Calculated properties

At the PBEsol level, a (100)-oriented surface of NiFeMn (I4mm) (slab thickness = 6.1 Å) (remark: doubtful) shows an electronic density of states near the Fermi level (within about 0.2 eV) of 1.290 states/eV per atom, a spin polarisation near the Fermi level of -24.29 % and a largest on-site spin moment of 2.999 μB.

According to PBE+D3(BJ), a (110)-oriented surface of KCsO (F4̄3m) (slab thickness = 9.3 Å) (remark: doubtful: it includes the strain energy of another functional's geometry) has an E_surf of 0.2 J/m^2.

At the PET-OMat-S (machine-learned potential) level, Sᵢ⁰ in Hg₃Cd₃SSe₅ (P3m1) (vs. pure elements, 36 atoms/cell) shows an energy of formation of 1.2 eV.

At the r2SCAN level, Ba_Sr in Cd₅Pt₅Sr₂ (Amm2) (16.7% Ba doping) shows an electronic density of states near the Fermi level (within about 0.4 eV) of 0.387 states/eV per atom.

At the MACE-MPA-0 (machine-learned potential) level, a vanadium-on-titanium substitution in a sheet of TiSe₂ (on 1 of 12 sublattice sites) shows a substitutional energy of 1.3 eV.

At the HSE06@PBE level, the (001) surface of YGaO3 (C2/m) (6.0 Å film) shows a CBM depth below vacuum of 3.8 eV.

At the r²SCAN+rVV10 level, a (001) film of AgCl (about 11 Å thick, with K for the outermost Ag) shows a CBM depth below vacuum of 1.1 eV.

According to LDA, V_Cr⁰ in MoCrN₂ (P6₃/mmc) (vs. pure elements, 32 atoms/cell) (remark: doubtful: it includes the strain energy of another functional's geometry) has an energy of formation of 0.9 eV.

According to LDA, a 2D sheet of Bi₂Sb₂SeTe₅ (C2/m) (1L nanosheet) (remark: doubtful: it includes the strain energy of another functional's geometry) has a formation energy of -0.1 eV per atom.

According to PBE, a sheet of HfSnSe2Te2 (P2/m) (2 layers) has an electron work function of 5.6 eV.

According to PBEsol, Cu₂RbCsO₄ (Amm2) has a B0 of 35 GPa.

At the AM05 level, Au₄Rb₃Cs (P4/mmm) shows a formation energy of -0.1 eV per atom.

At the r2SCAN level, O_N in NbTaCN (P3m1) (11.1% O doping) shows a cell parameter a of 2.997 angstrom, a c of 5.745 angstrom, an average distance from the impurity site to the 6 nearest atoms of 2.290 angstrom and a volume change per atom of 0.081 %.

At the PBE level, the (11-20) surface of InGaTe2 (R-3m) (6.4 Å film) shows a mean nearest-neighbour (NN) spacing of 2.847 angstrom, a distance between the top and bottom atomic planes of the slab of 5.445 angstrom and a minimum nearest-neighbour distance of 2.592 angstrom.

According to r2SCAN, MgCaTe₄ (P2₁/c) has a harmonic mean of the directional hole effective masses of 0.555 m₀ and a formation energy referenced to the Pa3̄ phases of MgTe₂ and CaTe₂ of 10.10 meV per atom.

At the PBE+D3(BJ) level, a 2D sheet of Ga₄Te₂SeS (Pm) (2L) shows a mean nearest-neighbour (NN) spacing of 2.474 angstrom, a thickness between the outermost atoms of 13.26 angstrom and an average layer-to-layer distance of 8.133 angstrom.

According to LDA, Sb substituting for Se in Hf3S4Se2 (P-3m1) (1 in 8) (remark: doubtful: the moment doesn't fit the electron count, so bands are partly filled on this k-mesh) has a computed energy gap between occupied and unoccupied states of 0.000 eV.

At the PBEsol level, a (001)-oriented surface of fcc La (slab thickness = 15.4 Å) (remark: doubtful) shows an electronic density of states near the Fermi level (within about 0.2 eV) of 1.553 states/eV per atom.

At the LDA level, Ni2CuIn (P-6m2) shows an electronic density of states near the Fermi level (within about 0.4 eV) of 0.742 states/eV per atom.

At the PBE level, a (001)-oriented surface of SnAuCu (I4/mmm) (slab thickness = 13.0 Å) shows a mean nearest-neighbour (NN) spacing of 2.745 angstrom, a distance between the top and bottom atomic planes of the slab of 10.58 angstrom and a minimum nearest-neighbour distance of 2.674 angstrom.

At the PBEsol level, a (001)-oriented surface of Ta₂HfC₃ (Immm) (slab thickness = 14.4 Å) shows an electronic density of states near the Fermi level (within about 0.2 eV) of 0.293 states/eV per atom.

According to HSE06@PBE, MgSiN₂ (R3m) has a computed widest gap in the density of states around EF of 2.850 eV and a computed energy gap between occupied and unoccupied states of 2.850 eV. As measured, MgSiN2 (wurtzite-type superstructure, orthorhombic, Pna21) has a band gap of 5.6 eV (powder, X-ray absorption and emission spectroscopy).

According to RPBE, V_Mn⁰ in LiNbO3-type TiMnO₃ (40-atom supercell) has a computed widest gap in the density of states around EF of 0.450 eV and a computed energy gap between occupied and unoccupied states of 0.202 eV.

At the PBEsol+D3 level, Al₂Ga₄As₅P (P1) shows a volume of 22 Å3/atom.